| formula | symmetry | case | functional | remark | result | experimental value |
|---|---|---|---|---|---|---|
| orthorhombic WAs<sub>2</sub> | Cmc2<sub>1</sub> | - | PET-MAD-S 1.6 (machine-learned potential) | - | elastic Debye temperature 398.6 K | - |
| monoclinic Pt<sub>2</sub>Ni<sub>3</sub>Al<sub>5</sub> | P2/m | -1.2% uniaxial strain along [001] | PBEsol | - | density of states within about 0.2 eV of the Fermi level 0.354 states/eV per atom; energy relative to the unstrained cell 0.798 meV/atom; uniaxial stress, positive in tension -1.254 GPa | - |
| rhombohedral BaPb<sub>2</sub>P<sub>2</sub>O<sub>8</sub> | R3m | - | r2SCAN | - | hole mass (harmonic mean over directions) 2.285 m_e | - |
| monoclinic Cu<sub>2</sub>ZnGeSTe<sub>3</sub> | Cm | -1.2% biaxial strain in the (001) plane | r2SCAN | - | theoretical band gap 0.0 eV | - |
| K2Sc2As2O | I4/mmm | - | LDA | doubtful: it includes the strain energy of another functional's geometry | formation energy -1.7 eV per atom | - |
| NbCrN | P4/nmm | +0.8% biaxial strain in the (100) plane | PBEsol | - | volume 11 Å³ per atom | unstrained NbCrN (P4/nmm): volume 11.36 Å³/atom (diffraction) |
| CuAl2-type Mo<sub>2</sub>B | - | +0.5% biaxial strain in the (001) plane | PBEsol | - | theoretical band gap 0.0 eV | unstrained Mo2B (I4/mcm): band gap 0 eV (a metal, no gap) |
| trigonal InAl<sub>2</sub>B<sub>5</sub>N<sub>8</sub> | P3m1 | on the lattice of GaAl2B5N8 | r2SCAN+D3(BJ) | - | mean distance to the nearest neighbour 1.669 Å; mean distance from the In site to its 3 nearest neighbours 2.169 Å | - |
| NiAs-type BaO | - | - | BEEF-vdW | - | shear modulus (Hill average) 27.49 GPa; Young's modulus (Hill average) 72.33 GPa; elastic constant C11 104.6 GPa; elastic constant C12 57.17 GPa; elastic constant C13 26.68 GPa | BaO (rock salt, Fm-3m): shear modulus 35.55 GPa (single crystal, 298 K, Hill average from single-crystal constants, ultrasonic pulse) |
| rhombohedral AuMg<sub>5</sub>Ga<sub>4</sub> | R-3m | - | PET-MAD-S 1.6 (machine-learned potential) | - | shear modulus (Hill average) 22.22 GPa; Young's modulus (Hill average) 58.72 GPa; elastic constant C11 71.12 GPa; elastic constant C12 42.68 GPa; elastic constant C13 37.74 GPa; elastic constant C33 126.8 GPa | - |
| Hf4TaC5 | I4/m | - | PBEsol | - | formation energy -1.0 eV per atom | - |
| tetragonal Pt<sub>5</sub>NiSb | P4/mmm | - | rSCAN | - | density of states within about 0.4 eV of the Fermi level 0.862 states/eV per atom; largest spin moment on one atom 0.954 μB | - |
| TiCr2 | Fd-3m | -1.2% uniaxial strain along [111] | MGGAC | - | theoretical band gap 0.0 eV | - |
| monoclinic C<sub>4</sub>H<sub>7</sub>I<sub>2</sub>NS<sub>2</sub> | Cc | at 5 GPa | PBEsol+D3 | - | hole mass (harmonic mean over directions) 1.664 m_e | - |
| monoclinic ordered Zr<sub>0.5</sub>Ti<sub>1.5</sub>CoNiGe<sub>2</sub> | Pm | at 1.5 GPa | PBEsol | - | density of states within about 0.4 eV of the Fermi level 0.739 states/eV per atom | - |
| tetragonal Ba<sub>2</sub>Ag<sub>2</sub>ZnO<sub>2</sub>Te<sub>2</sub> | I4/mmm | - | M08-HX | - | theoretical band gap 3.9 eV | - |
| ZnGa2SiO6 | P-6m2 | - | LDA | - | theoretical band gap 0.0 eV | - |
| trigonal LaNiO<sub>6</sub>Br | P312 | - | r2SCAN | not the ground state; doubtful: two programs disagree under PBEsol | net magnetic moment 0.2 μB per atom | - |
| tetragonal Y<sub>2</sub>CoNi<sub>4</sub>Si<sub>3</sub> | P-4m2 | - | SOGGA | - | net magnetic moment 0.2 μB per atom | - |
| C3H9ClSi | P21/m | at 4 GPa | HSE06+D3 | - | mean electron effective mass 1.08 electron masses | - |
| Ti2Co3Mg2 | R3m | - | PBEsol | - | formation energy 0.1 eV per atom | - |
| orthorhombic YIn<sub>2</sub>Ga<sub>2</sub>N<sub>5</sub> | Immm | - | SevenNet-0 (machine-learned potential) | without LO-TO splitting | highest zone-center phonon frequency 518 cm⁻¹ | - |
| Co4PtCu | Pmm2 | - | HSE06 | - | theoretical band gap 0.0 eV | - |
| rhombohedral UCo<sub>3</sub> | R-3m | +3% biaxial strain in the (0001) plane | r2SCAN | - | density of states within about 0.4 eV of the Fermi level 1.558 states/eV per atom; energy relative to the unstrained cell 29.33 meV/atom; mean in-plane stress, positive in tension 11.41 GPa | - |
| orthorhombic perovskite KNbO<sub>3</sub> | - | at 2.5 GPa | vdW-DF2 | - | volume 14 Å³ per atom | KNbO3 (Amm2) at ambient pressure: volume 12.94 Å³/atom (diffraction) |
| orthorhombic Mg<sub>4</sub>Pd<sub>3</sub>Cu | Pmmm | - | r2SCAN+D3(BJ)+SOC | doubtful: it includes the strain energy of another functional's geometry | energy relative to the I4/mmm order -0.884 meV/atom | - |
| tetragonal ordered NbCoSi<sub>0.5</sub>Ge<sub>0.5</sub> | P-4m2 | - | MACE-MPA-0 (machine-learned potential) | - | shear modulus (Hill average) 81.56 GPa; Young's modulus (Hill average) 215.0 GPa; elastic constant C11 306.1 GPa; elastic constant C12 138.5 GPa; elastic constant C13 146.1 GPa; elastic constant C33 297.2 GPa | - |
| Mn3Ni2Cu | P3m1 | - | PBEsol | - | theoretical band gap 0.0 eV | - |
| monoclinic AlPSe | P2<sub>1</sub>/m | - | r2SCAN+D3(BJ) | - | theoretical smallest direct gap 0.976 eV | - |
| tetragonal ordered Ba<sub>0.5</sub>Ca<sub>0.5</sub>CoSi | P4mm | - | OFR2 | - | density of states within about 0.2 eV of the Fermi level 0.542 states/eV per atom | - |
| CoPt2Ni3Si6 | P4mm | - | r2SCAN | - | reflectance at 589 nm 51.02 %; refractive index at 589 nm 3.453; extinction coefficient at 589 nm 2.893; refractive index at 193 nm 2.024; extinction coefficient at 193 nm 2.475 | - |
| trigonal Nb<sub>2</sub>Ir<sub>3</sub>Ru<sub>3</sub> | P-3m1 | - | r2SCAN | - | formation energy -0.4 eV per atom | - |